First-principles data

1. nickel disilicide (Fm-3m), at 1.5 gigapascals: DFT (PBE) atomic volume 13.3 Å^3/atom [experimental value: NiSi2 (Fm-3m) at ambient pressure: volume = 13.17 Å³/atom (diffraction)]
2. Li2MnN2 (P-3m1), uniaxial [1-100] strain of -1.5%: PET-OMat-S (machine-learned potential) atomic volume 8.4 Å^3/atom
3. AlBNAs (R3m), -2.25% equibiaxial strain in (0001): RPBE atomic volume 12.4 Å^3/atom
4. Ba3HfSnO7 (I4mm): DFT (PBEsol) atomic volume 15.5 Å^3/atom